When a (100) slab of CoOs3Si6 (P-4c2) is calculated with r2SCAN, the surface energy σ is 1.8 J m-2. We ran r2SCAN on Sm2Ge2O7 (Pnma) (remark: 4f moments left out) and found that its net magnetic moment μ is 0.0 μB/atom. We ran r²SCAN+U on AgCu5Ge5BO18 (P1) and found that its volume is 16 Å³/atom. When Zr2RuSb2 (F-43m) is calculated with r2SCAN, the incompressibility is 111 GPa. We ran a fit to the RPA's screening (on r²SCAN's bands) on CdBe4Te5 (Pmn21) and found that its range-separation parameter μ is 1.20 Å⁻¹. We ran HSE06 on BeGaSiN3 (Cc) and found that its theoretical band gap Eg is 5.8 eV. When a (100) slab of B1 cadmium sulphide is calculated with r²SCAN+rVV10, the ionization potential (IP) is 5.4 eV. In experiments on CdS (P63mc), the ionisation energy is 7.21 eV. When Li11RhMo6O24 (P1) is calculated with HSE06 (remark: the magnetic order is undecided), the largest local moment is 1.32 Bohr magnetons and the saturation magnetisation μ_0M_s is 0.04 T. When O-site N in tin tetraborate (Pmn2_1) is calculated with the study of a defect (r²SCAN, against HSE06's band edges, with one trapped carrier's self-interaction removed), the defect formation energy at mid-gap under the most favorable growth conditions is 0.53 eV. When beta-silver orthovanadate is calculated with r2SCAN, the volume is 15 Å³/atom. Measurements on Ag3VO4 (C2/c) find a volume of 14.55 Å³/atom (153 K, diffraction). We ran r2SCAN on a (112) slab of V6TcRu (I4/mmm) and found that its workfunction is 4.0 eV. We ran PET-MAD corrected by r²SCAN, by classical dynamics on hexagonal lanthana (element: O, temperature: 1200, vacancies: 2) and found that its log₁₀ Dtr of O (or upper bound) at 1200 K for a vacancy fraction of 2% on its sublattice (classical MD, DFT-corrected potential) is -6.20 cm²/s and its base-10 logarithm of the partial ionic conductivity of oxygen at 1200 K with 2% of O sites unoccupied (value or upper bound) is -0.82 log₁₀ of S/cm. When SrCaSe2 (R-3m) is calculated with r²SCAN+rVV10, the volume is 28 Å³/atom. When Hf3Cu3Sn3Sb (R3c) is calculated with HSE06, the theoretical band gap Eg is 0.0 eV. We ran r2SCAN on Ni8Zn3Si13 (F-43m) and found that its net magnetic moment μ is 0.0 μB/atom. We ran r2SCAN on a (10-1) slab of LiMgMnIn13GaAs16 (P1) and found that its non-dissociative H2O adsorption energy with the r2SCAN functional is -0.79 eV.